DFT results

rock-salt AgBr (space group Fm-3m, #225) / SCAN / calculated largest spacing between adjacent energy levels near the Fermi level 1.171 eV / calculated energy of the lowest unoccupied state relative to the highest occupied state 1.171 eV [experimental value: band gap 2.71 eV]
Zn2SeTe (space group P3m1, #156) / PET-MAD-S 1.6+D3(BJ) (machine-learned potential) (remark: without LO-TO splitting) / ω_max(Γ) 214 1/cm
HfO2 (space group P42/nmc, #137) / rVV10 / calculated direct band gap 4.583 eV [experimental value: HfO2 (phase not stated): smallest direct gap 5.9 eV]
WSeTe (space group P63mc, #186), free-standing 2D crystal, 3-layer stack / DFT (PBE) (remark: doubtful) / electron affinity χ 5.14 eV